Simulation summary

GGA-PBEsol gives HfZr<sub>2</sub>TiSe<sub>8</sub> (space group R3m) (at 4 GPa) a relative volume change of -4.422 %.

GGA-PBEsol predicts that Ge2HfN4 (space group Pm) has a mean Hf-site bond distance (CN = 4) of 2.007 Å.

MACE-MPA-0 (machine-learned potential) gives ScMn<sub>2</sub>Sb<sub>2</sub> (space group P-3m1) (+2.4% biaxial strain in the (0001) plane) a strain energy of 3.631 meV per atom and a mean biaxial stress (tension positive) of 0.807 GPa.

revTPSS predicts that TiNbRu<sub>2</sub> (space group P4/mmm) (+2% biaxial strain in the (001) plane) has a N(E) within ~0.2 eV of E<sub>F</sub> of 0.866 states/eV per atom and an average Fermi velocity of 3.590 10⁵ m/s.

SevenNet-0 (machine-learned potential) predicts that Hf<sub>2</sub>GeO<sub>6</sub> (space group P-3m1) has a single-crystal elastic constant C44 of 168.6 GPa, a Voigt-Reuss-Hill Poisson ratio ν<sub>VRH</sub> of 0.314, a longitudinal sound speed in the polycrystalline material of 5.927 km s⁻¹, a v<sub>t</sub> (polycrystal) of 3.088 km s⁻¹ and a Debye temperature derived from elastic moduli of 471.2 K.

r²SCAN predicts that Ti2IrPdSi4 (space group Pm) (-1.5% uniaxial strain along [010]) has a V/N of 15 Å3/atom.

MACE-MPA-0 (machine-learned potential) predicts that BaSrGa<sub>2</sub>As<sub>2</sub> (space group Pm) has a V/N of 28 Å3/atom.

CHGNet 0.3.0 (machine-learned potential) predicts that hexagonal MoP (-2.25% biaxial strain in the (0001) plane, other dimensions held) has a strain energy of 17.12 meV per atom and a mean biaxial stress (tension positive) of -8.952 GPa.

GGA-PBE predicts that Li<sub>3</sub>NO<sub>4</sub> (space group Pnma) (remark: doubtful) has a direction-averaged hole mass m<sub>h</sub> (harmonic mean) of 4.308 m0.

r²SCAN gives SrPbTi<sub>2</sub>O<sub>6</sub> (space group P4/mmm) (+2.4% biaxial strain in the (001) plane) (remark: doubtful) a direction-averaged hole mass m<sub>h</sub> (harmonic mean) of 1.706 m0.

GGA-PBE gives CdHgS<sub>2</sub> (space group Pmn2<sub>1</sub>) a V/N of 26 Å3/atom.

HSE06@PBE gives GaAlS<sub>3</sub> (space group Cm) a theoretical minimum direct band gap of 2.346 eV.

WC predicts that SnSi3O8 (space group C2/m) has a theoretical minimum direct band gap of 3.095 eV.

revTPSS gives HfAgGa2 (space group P4/mmm) (+3% biaxial strain in the (001) plane) a theoretical energy gap of 0.0 eV.

GFN1-xTB (tight binding) predicts that an ultrathin sheet of NbSe<sub>2</sub> (on the lattice of MoSe2) has a softest optical mode frequency at q = 0 (negative if unstable) of 107.7 cm^-1.

AM05 predicts that Ge<sub>3</sub>Si<sub>5</sub> (space group Cmm2) (+1.6% uniaxial strain along [010]) has a V/N of 21 Å3/atom.

GGA-PBEsol predicts that Ru<sub>2</sub>Cu<sub>3</sub> (space group R-3m) (-1.5% biaxial strain in the (0001) plane, other dimensions held) has a N(E) within ~0.2 eV of E<sub>F</sub> of 0.754 states/eV per atom, a strain energy of 10.45 meV per atom and a mean biaxial stress (tension positive) of -9.048 GPa.

rVV10 gives trigonal Se (+3% biaxial strain in the (0001) plane, other dimensions held) an electron band mass of 0.16 m0.

PBE+U gives Na<sub>2</sub>V<sub>2</sub>O<sub>3</sub>F<sub>2</sub> (space group C2/m) a V/N of 16 Å3/atom.

rVV10 predicts that GaN (space group P6<sub>3</sub>/mmc) (at 6 GPa) has a V/N of 14 Å3/atom. As measured, GaN (P63mc) at ambient pressure has a volume of 11.52 Å³/atom (diffraction).

GGA-PBE gives cubic BaMoO<sub>3</sub> (at 2 GPa) (remark: without LO-TO splitting) a highest-frequency Γ mode without LO–TO splitting of 538 cm^-1.

GW (G0W0@PBE) gives NaO (space group Immm) a theoretical energy gap of 5.0 eV.

GGA-PBEsol gives Pb<sub>2</sub>YNbO<sub>6</sub> (space group Fm-3m) (remark: doubtful) a direction-averaged hole mass m<sub>h</sub> (harmonic mean) of 1.696 m0.

GGA-PBE predicts that rock-salt ScN (space group Fm-3m) (+3% uniaxial strain along [001], other dimensions held) has a mean distance to the closest neighbouring atom of 2.253 Å, a distance from scandium to the closest atom in its first coordination shell of 2.253 Å and a largest Sc–ligand distance in the first coordination shell of 2.321 Å.

GGA-PBEsol gives SrTiO<sub>3</sub> (space group Imma) a mass density of 5.162 g cm⁻³, a mean distance to the closest neighbouring atom of 2.080 Å, a unit cell dimension a of 5.504 Å, a unit-cell edge length b of 7.775 Å, a c of 5.518 Å and a mean Ti-site bond distance (CN = 6) of 1.952 Å. Experiment gives SrTiO3 (cubic perovskite, Pm-3m) a density of 5.116 g/cm³ (X-ray density).

PBE+D3(BJ) gives AgCu7O4 (space group R-3m) a theoretical energy gap of 0.3 eV.

r²SCAN predicts that Si<sub>2</sub>GeO<sub>6</sub> (space group C2) has a V/N of 13 Å3/atom.

LDA predicts that SnPb<sub>3</sub>S<sub>4</sub> (space group Pm-3m) has a softest optical mode frequency at q = 0 (negative if unstable) of -65.36 cm^-1.

r²SCAN gives gamma-PtBi<sub>2</sub> (-4.5% biaxial strain in the (0001) plane) a unit cell dimension a of 6.330 Å, a c of 6.737 Å, a mass density of 13.06 g cm⁻³, a mean distance to the closest neighbouring atom of 2.786 Å, a distance from bismuth to the closest atom in its first coordination shell of 2.765 Å and a largest Bi–ligand distance in the first coordination shell of 2.836 Å. In experiments on unstrained PtBi2 (pyrite, Pa-3), the density is 13.526 g/cm³ (298 K). In experiments on unstrained PtBi2 (trigonal layered, P31m), a = 6.571, c = 6.159 Å (single crystal).

GLLB-SC predicts that ScCu<sub>2</sub>InO<sub>4</sub> (space group P-3m1) (+1% uniaxial strain along [1-100]) has an electron band mass of 0.51 m0.

GGA-PBEsol predicts that β-CuSe (+0.8% biaxial strain in the (001) plane) (remark: doubtful) has a mean biaxial stress (tension positive) of 1.551 GPa.

PET-OMat-S (machine-learned potential) predicts that rhombohedral Sb (space group R-3m) (-0.75% uniaxial strain along [0001]) (remark: without LO-TO splitting) has a highest-frequency Γ mode without LO–TO splitting of 148 cm^-1. In experiments on unstrained Sb (R-3m), the highest zone-centre phonon is 155.8 cm⁻¹ (single crystal, 7 K, femtosecond pump-probe reflectivity).